Iron incorporated on the manganese sublattice in MnSiO$_4$ [Cmmm, no. 65] (1 in 6) was studied in DFT-PBE, where its a equals 6.156 Å, its lattice constant b equals 6.167 Å, its lattice constant c equals 2.759 Å, its average nearest-neighbor distance at the 6-coordinate dopant site equals 1.885 Å and its ΔV$_{atom}$/V$_{atom}$ equals -0.287 %.
a (110)-oriented TiMoN surface [I4$_1$md, no. 109] (7.4 Å film) was studied in DFT-PBE (remark: doubtful: it includes the strain energy of another functional's geometry), where its specific surface energy equals 2.69 J/m².
Within DFT-PBEsol, a (110)-oriented TaTiC$_2$ surface [P4/mmm, no. 123] (10.9 Å film) is found to have a specific surface energy of 1.83 J/m².
a (110)-oriented TiSnS$_4$ surface [Imma, no. 74] (5.1 Å film) was studied in PET-OMat-S (machine-learned potential), where its specific surface energy equals 0.25 J/m².
The (110) surface of β-SrSi2 [I41/amd] (6.3 Å film) was studied in PBE+D4, where its E$_{vac}$ − E$_F$ equals 3.35 eV.
a (001)-oriented Ba$_2$HfO$_4$ surface [I4/mmm, no. 139] (6.8 Å film) was studied in DFT-PBEsol, where its ionization potential (IP) equals 3.65 eV.
Arsenic incorporated on the silicon sublattice (site 1 of 2) in Pt$_6$TiSi$_2$ [P3, no. 143] (1 in 6) was studied in DFT-PBEsol, where its density of electronic states g(E) within roughly 0.4 eV on either side of the Fermi level equals 0.282 states/eV per atom.
Within DFT-PBEsol, a (11-20)-oriented Ta$_2$CAl surface [R-3m, no. 166] (7.7 Å film) is found to have a mean NN distance of 2.290 Å, a slab thickness between the outermost nuclei of 6.182 Å and a min. internuclear distance of 2.075 Å.
A neutral silicon vacancy defect (site 4 of 4) in SiGe [P1, no. 1] (32-atom cell, Ge-rich) was studied in DFT-PBE, where its energy of formation equals 2.76 eV.
As measured, InP (F-43m) has a shear modulus of 34 GPa, a Young's modulus of 89 GPa, a C11 of 102.2 GPa (zinc-blende, single crystal, 298 K, average of three measurements, ultrasound velocity), a C12 of 57.6 GPa (single crystal, 298 K), a C44 of 46 GPa and a Poisson's ratio of 0.36. Within GFN1-xTB (tight binding), zinc blende indium monophosphide [F-43m, no. 216] is found to have a polycrystalline shear modulus in the Voigt-Reuss-Hill approximation of 25.26 GPa, a modulus of elasticity (Hill average) of 67.42 GPa, a single-crystal elastic constant C11 of 90.63 GPa, a single-crystal elastic constant C12 of 56.69 GPa, a single-crystal elastic constant C44 of 32.98 GPa and a ν (Hill average) of 0.335.
Within DFT-PBEsol, a (100)-oriented Cs$_3$BrI$_2$ surface [Cmmm, no. 65] (12.6 Å film) is found to have a calculated electronic band gap of 3.38 eV.
Within PBE+D3(BJ), Sn$_3$GeS$_7$Se [P3m1, no. 156] is found to have a volume per atom of 22.0 Å³ per atom.
Al3InN4 [Pm-3m] was studied in HSE06@PBE, where its calculated largest spacing between adjacent energy levels near the Fermi level equals 3.343 eV and its calculated gap between the highest occupied and lowest unoccupied levels equals 3.343 eV.
a (100)-oriented In$_3$P$_2$As surface [I-4m2, no. 119] (8.4 Å film) was studied in HSE06@PBE, where its ionization potential (IP) equals 5.44 eV.
Within vdW-DF-cx+U, K$_2$MgCrF$_6$ [I4/mmm, no. 139] is found to have a maximum local spin moment of 3.841 μ_B.
Within EAM (force field), a (0001)-oriented Mg$_3$Au surface [P6$_3$/mmc, no. 194] (17.0 Å film) is found to have a specific surface energy of 0.31 J/m².
Within PET-OMAD-S (machine-learned potential), TaW$_2$MoS$_8$ [P1, no. 1] (remark: doubtful: it includes the strain energy of another functional's geometry) is found to have an E$_{form}$ of -1.00 eV atom⁻¹.
a (0001)-oriented hexagonal vanadium disilicide surface (8.4 Å film) was studied in DFT-PBEsol, where its net magnetic moment μ equals 0.22 μ_B/atom.
a (100)-oriented ZrCuSiAs surface [P4/nmm, no. 129] (5.5 Å film) was studied in DFT-PBEsol, where its density of electronic states g(E) within roughly 0.2 eV on either side of the Fermi level equals 0.677 states/eV per atom.
Within DFT-PBE, a neutral O vacancy (next to 1 Cd, 1 Fe and 4 Mg) in Mg6CdFeO8 [P4/mmm] (32-atom cell) is found to have a density of electronic states g(E) within roughly 0.4 eV on either side of the Fermi level of 0.169 states/eV per atom, a DOS spin polarization near E$_F$ of -86.66 %, a total spin magnetic moment of the cell of 7.999 μ_B and a maximum local spin moment of 3.564 μ_B.
Within RPBE, Bi substituting for Pb in PbGe [F-43m] (25% Bi) is found to have a density of electronic states g(E) within roughly 0.4 eV on either side of the Fermi level of 0.287 states/eV per atom.
a (11-20)-oriented C$_2$Si surface [P3m1, no. 156] (8.8 Å film) was studied in WC, where its ionization potential (IP) equals 4.89 eV.
Ge substituting for Ga in β-GaSe [P63/mmc] (1 in 16) was studied in MACE-MPA-0+D3(BJ) (machine-learned potential), where its substitutional energy equals 0.95 eV.
Within DFT-PBE, a (11-20)-oriented In$_3$Ga$_2$As$_3$Sb$_2$ surface [R3m, no. 160] (6.6 Å film) is found to have a specific surface energy of 0.42 J/m².
Within DFT-PBE, Cd$_2$Sn$_2$As$_3$P [C2, no. 5] is found to have a bulk modulus B of 49 GPa.
TaNbN$_2$ [P-6m2, no. 187] was studied in DFT-PBEsol, where its single-crystal elastic constant C13 equals 189.3 GPa, its single-crystal elastic constant C33 equals 676.3 GPa and its single-crystal elastic constant C44 equals 221.5 GPa.
When GdPd3 (Pm-3m) is measured, the saturation moment per atom is 1.75 μB (cubic AuCu3 type, 1.8 K, isothermal magnetisation). Within DFT-PBEsol, GdPd$_3$ [Pm-3m, no. 221] is found to have a net magnetic moment μ of 1.78 μ_B/atom.
Within DFT-PBE, a (11-20)-oriented Hg$_3$Zn$_2$Se$_2$Te$_3$ surface [R3m, no. 160] (8.9 Å film) is found to have an ionization potential (IP) of 5.22 eV.
Within DFT-r2SCAN, tin incorporated on the indium sublattice in ScInSi$_2$O$_7$ [C2, no. 5] (1 in 4) (remark: doubtful) is found to have a maximum local spin moment of 0.170 μ_B.
Within DFT-PBE, the (010) surface of Bi4PO4Cl [C2/m] (3.8 Å film) (remark: doubtful: it includes the strain energy of another functional's geometry) is found to have a specific surface energy of 0.36 J/m².
Within DFT-PBE, LiAg$_3$ [Imm2, no. 44] (remark: doubtful: the cell and its end members may not have kept one structure) is found to have an alloy formation energy referenced to the P63/mmc phases of lithium and silver of -126.2 meV per atom.
a (100)-oriented HfNiSi$_2$ surface [Pmn2$_1$, no. 31] (5.8 Å film) was studied in SevenNet-l3i5 (machine-learned potential), where its specific surface energy equals 1.29 J/m².